First-principles data

Within r2SCAN meta-GGA, hexagonal InPtY in P$\bar{6}$2m is found to have an average volume per atom of 22 Å^3/atom.
tetragonal PtCs$_2$Br$_5$ in P4/mmm (spin-restricted) was studied in r²SCAN+rVV10, where its average volume per atom equals 37 Å^3/atom.
KNaV2N4 in P4/nmm was studied in r²SCAN+rVV10, where its average volume per atom equals 13 Å^3/atom.
tetragonal Pb$_2$Na$_2$CsCl$_7$ in P4/mmm was studied in r2SCAN meta-GGA, where its average volume per atom equals 31 Å^3/atom.
Li4BN2(N3) in P4/mmm was studied in r2SCAN meta-GGA, where its average volume per atom equals 12 Å^3/atom.
scheelite-type Mo$_2$LaKO$_8$ in I$\bar{4}$ was studied in r2SCAN meta-GGA, where its average volume per atom equals 15 Å^3/atom.
CaMgCu2As2 in P-3m1 was studied in DFT (PBE), where its average volume per atom equals 18 Å^3/atom.
Within r2SCAN meta-GGA, rhombohedral Ti$_{12}$O$_7$ in R$\bar{3}$ is found to have an average volume per atom of 12 Å^3/atom.
orthorhombic U$_3$CS in Cmcm was studied in r2SCAN meta-GGA, where its average volume per atom equals 18 Å^3/atom.
monoclinic Sc$_2$O$_3$ in C2/c was studied in DFT (PBE), where its average volume per atom equals 13 Å^3/atom. Experimentally, Sc2O3 (Ia-3) has a volume of 11.89 Å³/atom (296 K, diffraction).
Within DFT (PBEsol), tetragonal InLa$_2$Ge$_2$ in P4/mbm is found to have an average volume per atom of 25 Å^3/atom.
Within r²SCAN+rVV10, hexagonal V$_2$RbCsH$_6$ in P$\bar{6}$m2 is found to have an average volume per atom of 16 Å^3/atom.
Within r2SCAN meta-GGA, NH4Se2Br3 in C2 is found to have an average volume per atom of 25 Å^3/atom.
Within DFT (PBE), eitelite Na$_2$MgC$_2$O$_6$ is found to have an average volume per atom of 11 Å^3/atom. Measurements on it find a volume of 10.54 Å³/atom (diffraction).
monoclinic OH$_2$I$_2$Cl in C2 (spin-restricted) was studied in r²SCAN+D4, where its average volume per atom equals 24 Å^3/atom.
Within DFT (PBEsol), CoIr2Zn in P-6m2 is found to have an average volume per atom of 13 Å^3/atom.
hexagonal Hg$_2$SrF$_6$ in P$\bar{6}$2m was studied in r²SCAN+rVV10, where its average volume per atom equals 13 Å^3/atom.
ZrTiBi in I4/mmm was studied in DFT (PBE), where its average volume per atom equals 22 Å^3/atom.
Within r2SCAN meta-GGA, orthorhombic Ir$_3$Gd$_2$Si$_5$ in Ibam is found to have an average volume per atom of 17 Å^3/atom.
Within r2SCAN meta-GGA, Hf2Pd in I4/mmm is found to have an average volume per atom of 19 Å^3/atom. As measured, Hf2Pd (I4/mmm) has a volume of 19.48 Å³/atom (diffraction).
Within r2SCAN meta-GGA, NaSc2O3(OH) in P21/m is found to have an average volume per atom of 11 Å^3/atom.
orthorhombic CN$_2$S$_2$Cl$_2$ in Pbcm was studied in r²SCAN+D4, where its average volume per atom equals 19 Å^3/atom.
Within vdW-DF-cx, monoclinic Bi$_2$AsS$_2$ in C2/m is found to have an average volume per atom of 25 Å^3/atom.
orthorhombic CoBaF$_4$ in Cmc2$_1$ was studied in r²SCAN+U, where its average volume per atom equals 15 Å^3/atom. When CoBaF4 (Cmc21) is measured, the volume is 15.02 Å³/atom (diffraction).